How well do first-principles methods describe C6H4BF3O2 (P-1)?

### Volume
| source | value | notes |
|---|---|---|
| r²SCAN+rVV10 | 9.95 Å³/atom | calculated |
| measured | 10.63 Å³/atom | 100 K, diffraction |